Calculated properties

GGA-PBE gives PdNiK2F6 (#87) a calculated energy band gap of 0.61 eV.
r2SCAN+rVV10 predicts that ReHg3O6 (#2) has a calculated energy band gap of 1.52 eV.
r²SCAN predicts that NiCu2Li4O5 (#47) has a calculated energy band gap of 0.82 eV.
HSE predicts that Cs2AsF5 (#107) has a calculated energy band gap of 6.15 eV.
GGA-PBE predicts that CsMnI3 (P63/mmc) has a calculated energy band gap of 1.88 eV.
HSE gives PdAg2Cl4 (#64) a calculated energy band gap of 2.33 eV.
r²SCAN gives CrHfS2 (Cmcm) a calculated energy band gap of 0.00 eV.
HSE06+D3 gives ZnAl2Se4 (Fd-3m) a calculated energy band gap of 2.53 eV. Experiment gives ZnAl2Se4 (I-4) a band gap of 3.52 eV (13 K, optical energy gap).
r²SCAN predicts that Rh2FeSn (Fm-3m) has a calculated energy band gap of 0.00 eV.
r²SCAN predicts that ZrB3 (R-3m) has a calculated energy band gap of 0.00 eV.
HSE gives Ti2Y2O4Se3 (#139) a calculated energy band gap of 1.55 eV.
HSE predicts that PtSiS (#29) has a calculated energy band gap of 1.80 eV.